DFT results

## Mg2HgMnTe4 [P3m1]
PBEsol results
remark: not the ground state
hole mass (harmonic mean over directions): 0.235 m_e
largest spin moment on one atom: 4.273 μB
median energy of the optical transitions: 3.928 eV

## C6H4BrNO [P2_1/c, No. 14], at 4 gigapascals
r2SCAN+D3(BJ) results
volume: 9.8 Å³/atom
measured: C6H4BrNO (P21/c) at ambient pressure: volume 12.52 Å³/atom (290 K, diffraction)

## Lu1 O7 Ti2 Y1 [C2, No. 5]
MACE-MPA-0 (machine-learned potential) results
lowest optical phonon at the zone centre (negative if imaginary): 105.5 cm⁻¹

## Ru2 W1 Zn1 [P4/mmm, No. 123], cell parameters taken from WCo2Zn
PET-OMat-S (machine-learned potential) results
elastic constant C44: 233.3 GPa
Poisson's ratio (Hill average): 0.404
longitudinal speed of sound in a polycrystal: 6.198 km/s
transverse speed of sound in a polycrystal: 2.485 km/s
elastic Debye temperature: 361.0 K

## Cu1 Rh8 [I4/mmm, No. 139]
GAM results
remark: doubtful: it includes the strain energy of another functional's geometry
formation energy: 0.06 eV/atom

## O12 Sm6 Ta1 [R-3, No. 148]
PBEsol results
largest spin moment on one atom: 4.921 μB

## C10H8I2N2Pt [C2/c, No. 15]
r2SCAN results
remark: doubtful
electron effective mass: 2.85 m_e

## Mo1 Nb1 Se1 Te3 [P-6m2, No. 187], uniaxial strain ∥ [1-100]: -1.5%
rev-vdW-DF2 results
calculated band gap: 0.00 eV

## Cl1 Cs2 N3 [P4/mbm, No. 127]
PBEsol+D3(BJ) results
volume: 24.1 Å³/atom

## Cd2 Pt2 Se1 Te3 [I4/mmm, No. 139]
PET-MAD-S 1.6 (machine-learned potential) results
volume: 23.5 Å³/atom

## Fe1 Mn1 Pt1 Ti1 [F-43m, No. 216], (001) in-plane biaxial strain of +0.75%
MACE-MPA-0 (machine-learned potential) results
energy relative to the unstrained cell: 0.473 meV/atom
mean in-plane stress, positive in tension: 0.743 GPa

## Hf1 Mo2 N5 Ti2 [R-3m, No. 166]
HSE06 results
volume: 10.0 Å³/atom